First-principles data

## Au₂YSi₂ in No. 139, silicon-site germanium, sublattice concentration 1/10
DFT (LDA) results
remark: doubtful: it includes the strain energy of another functional's geometry
substitution energy: 0.34 eV

## InPtTh in No. 189, neutral platinum antisite on the thorium site, 27-atom supercell
r2SCAN+D3(BJ) results
density of electronic states g(E) within roughly 0.4 eV on either side of the Fermi level: 0.523 states/eV per atom

## RbAlO₂ (rubidium aluminate) in No. 122
WC results
average electron effective mass: 0.38 m_e

## Ga3S4 in I41/amd
BEEF-vdW results
density of electronic states g(E) within roughly 0.4 eV on either side of the Fermi level: 0.273 states/eV per atom

## NiSn2 in Fm-3m, neutral H interstitial, 24-atom cell
DFT (PBEsol) results
density of electronic states g(E) within roughly 0.4 eV on either side of the Fermi level: 0.379 states/eV per atom

## Pd₄Fe in No. 87
DFT (PBEsol) results
mean atomic volume: 14.1 A^3/atom

## PbGeTeO₆ in No. 149, tellurium-site sulfur, sublattice concentration 1/6
PET-MAD-S 1.6 (machine-learned potential) results
substitution energy: 1.43 eV

## Sc2Ti2Sn2O in I4/mmm, (100) surface, 10.3 Å film
HISS results
remark: doubtful: it includes the strain energy of another functional's geometry
surface energy per unit area: 1.38 J m⁻²

## Ca₃N₂ (calcium nitride) in No. 12, (100) surface plane, slab thickness = 12.1 Å
HSE12s results
calculated minimum direct band gap: 1.232 eV
observed: bulk Ca3N2 (α, anti-bixbyite, Ia-3): band gap = 1.55 eV

## Ga₅Mg₂ in No. 139
AM05 results
density of electronic states g(E) within roughly 0.4 eV on either side of the Fermi level: 0.261 states/eV per atom

## rhombohedral arsenic
HSEsol results
calculated E_g: 0.00 eV
observed: As (amorphous): band gap = 1.18 eV (300 K)

## Cu₂NbZr₃ in No. 123, niobium-site scandium, sublattice concentration 1/4
optB88-vdW results
density of electronic states g(E) within roughly 0.4 eV on either side of the Fermi level: 1.097 states/eV per atom

## CoZr₃ in No. 63
SevenNet-l3i5 (machine-learned potential) results
mean atomic volume: 19.9 A^3/atom
observed: volume = 19.83 Å³/atom (diffraction)

## NiV in No. 129, nickel-site silver, sublattice concentration 1/16
hybrid DFT (HSE06) results
density of electronic states g(E) within roughly 0.4 eV on either side of the Fermi level: 0.608 states/eV per atom

## In₄Ag in No. 87, (100) surface plane, slab thickness = 6.9 Å
hybrid DFT (HSE06) results
work function φ: 4.15 eV

## In₂Sc₆O in No. 225
hybrid DFT (HSE06) results
density of electronic states g(E) within roughly 0.4 eV on either side of the Fermi level: 0.845 states/eV per atom

## Sn₃Mg₄Ca in No. 123
hybrid DFT (HSE06) results
E_form: -0.32 eV/atom

## Al₃IrCa₃Si₂ in No. 189, (10-10) surface plane, slab thickness = 5.9 Å
rVV10 results
density of electronic states g(E) within roughly 0.2 eV on either side of the Fermi level: 1.216 states/eV per atom

## InRhU in No. 189, (10-10) surface plane, slab thickness = 18.5 Å
DFT (PBEsol) results
avg. NN distance r_NN: 2.754 Å
film thickness measured between the outermost atomic centers: 16.88 Å
min. internuclear distance: 2.659 Å

## La₅Ge₂Te in No. 69, germanium-site bismuth (site 2 of 2), sublattice concentration 1/8
DFT (r2SCAN) results
substitution energy: 0.08 eV

## Co₂Mo in No. 194, (10-10) surface plane, slab thickness = 4.0 Å
MACE-MPA-0 (machine-learned potential) results
surface energy per unit area: 2.55 J m⁻²

## CuPbF₄ in No. 12, (010) surface plane, slab thickness = 11.5 Å
LDA+U results
remark: doubtful: it includes the strain energy of another functional's geometry
surface energy per unit area: 0.54 J m⁻²

## AlMgPd₂ in No. 123
PET-OMAD-S (machine-learned potential) results
bulk modulus B: 128 GPa

## Zn₆ScY in No. 123
hybrid DFT (HSE06) results
density of electronic states g(E) within roughly 0.4 eV on either side of the Fermi level: 0.254 states/eV per atom

## NbTaCSe₂ in No. 156, atomically thin sheet, 1 layer thick
r2SCAN+D3(BJ) results
E_form: -0.87 eV/atom

## Al₄Ga₃ZnSr₂ in No. 115
DFT (r2SCAN) results
lattice parameter along the a axis: 4.364 Å
c-axis length: 11.01 Å

## HfSc₂Mg in No. 123, (110) surface plane, slab thickness = 9.0 Å
SevenNet-0 (machine-learned potential) results
surface energy per unit area: 0.94 J m⁻²

## BaRbBr₃ in No. 59, (100) surface plane, slab thickness = 4.9 Å
PBEsol+D3(BJ) results
conduction band minimum below the vacuum level: 1.37 eV

## TaSc₂BC in No. 5
rev-vdW-DF2 results
density of electronic states g(E) within roughly 0.4 eV on either side of the Fermi level: 0.555 states/eV per atom

## SnAu₄Y in No. 123, (110) surface plane, slab thickness = 10.3 Å
DFT (r2SCAN) results
avg. NN distance r_NN: 2.952 Å
film thickness measured between the outermost atomic centers: 8.019 Å
min. internuclear distance: 2.924 Å

## Ti₄SiC₂S in No. 187, neutral vacancy on the sulfur sublattice, 32-atom supercell
DFT (PBEsol) results
density of electronic states g(E) within roughly 0.4 eV on either side of the Fermi level: 0.412 states/eV per atom

## IrBa₂O₄ in No. 139, oxygen-site sulfur (next to 1 Ir), sublattice concentration 1/20
SevenNet-l3i5 (machine-learned potential) results
substitution energy: 1.82 eV